CsBrF6 (R-3): calculated and measured properties

Highest zone-center phonon (calculated without LO-TO splitting): expt.: 562 cm⁻¹ (powder, Raman) | calculated: SevenNet-l3i5 (machine-learned potential) 534.9 cm⁻¹; PBEsol 551.5 cm⁻¹; vdW-DF-C09 521.6 cm⁻¹; r²SCAN 558 cm⁻¹
Lattice constant a: expt.: 7.799 Å (diffraction) | calculated: HSE06 8.063 Å; PBEsol 7.928 Å
Volume: expt.: 17.48 Å³/atom (diffraction) | calculated: SevenNet-0+D3(BJ) (machine-learned potential) 17.75 Å³/atom; PET-MAD-S 1.6 (machine-learned potential) 17.77 Å³/atom; HSE06 19.15 Å³/atom; PET-OMat-S (machine-learned potential) 19.57 Å³/atom; r²SCAN+rVV10 16.98 Å³/atom; LDA 14.89 Å³/atom; vdW-DF-C09 16.78 Å³/atom; PBEsol 18.27 Å³/atom; r²SCAN 17.95 Å³/atom; PW91 18.83 Å³/atom; SevenNet-l3i5 (machine-learned potential) 18.85 Å³/atom; HSE06+D3 18.09 Å³/atom; PBE+D3(BJ) 18.59 Å³/atom; SevenNet-0 (machine-learned potential) 18.77 Å³/atom